First-principles data

1T-PtTe$_{2}$, +2% equibiaxial strain in (0001) | OFR2 | average volume per atom 25.0 A^3/atom; vs lab value: unstrained PtTe2 (P-3m1): volume = 24.43 Å³/atom (diffraction)
WC-type ZrTe | r²SCAN | average volume per atom 24.3 A^3/atom; vs lab value: volume = 23.68 Å³/atom (diffraction)
orthorhombic ordered In$_{0.75}$Ga$_{0.25}$As$_{0.5}$Sb$_{0.5}$ [Pmm2, No. 25], under uniaxial strain of -0.5% in the [010] direction | LDA | average volume per atom 29.1 A^3/atom
Mg2InN [R-3m] | HSE06 | average volume per atom 17.1 A^3/atom
trigonal Ga$_{4}$NPAs$_{2}$ [P3m1, No. 156] | GFN1-xTB (tight binding) | average volume per atom 20.9 A^3/atom
orthorhombic Li$_{5}$NI$_{2}$ [Immm, No. 71] | r²SCAN | average volume per atom 20.2 A^3/atom
Pb4SnS2Se3 [R-3m], -1% biaxial strain in the (0001) plane | PBEsol | average volume per atom 26.6 A^3/atom
beta-MoSi$_{2}$ [P6$_{2}$22, No. 180], under uniaxial strain of +1.5% in the [0001] direction | HSE06 | average volume per atom 13.3 A^3/atom; vs lab value: unstrained MoSi2 (I4/mmm): volume = 13.42 Å³/atom (diffraction)
orthorhombic Y$_{2}$ZnIn [Imm2, No. 44] | PET-MAD-S 1.6 (machine-learned potential) | average volume per atom 24.8 A^3/atom
Li4SnSiS6 [P1] | PBEsol | average volume per atom 20.4 A^3/atom
orthorhombic In$_{5}$AlP$_{3}$Sb$_{3}$ [Amm2, No. 38] | r²SCAN | average volume per atom 24.3 A^3/atom
monoclinic C$_{8}$H$_{4}$N$_{2}$Se$_{2}$ [P2$_{1}$/c, No. 14] | HSE06+D3 | average volume per atom 12.9 A^3/atom
monoclinic ordered In$_{0.5}$Ga$_{1.5}$Se$_{2}$Te [Cm, No. 8] | PBEsol | average volume per atom 27.8 A^3/atom
orthorhombic Sr$_{2}$BiTaO$_{6}$ [Amm2, No. 38] | r²SCAN | average volume per atom 23.2 A^3/atom
tetragonal Ir$_{4}$Ni$_{3}$Ag [P$\bar{4}$m2, No. 115] | r²SCAN | average volume per atom 13.3 A^3/atom
orthorhombic Cr$_{2}$Co$_{3}$Ir$_{3}$ [Fmmm, No. 69], under uniaxial strain of +0.75% in the [100] direction | SevenNet-l3i5 (machine-learned potential) | average volume per atom 12.4 A^3/atom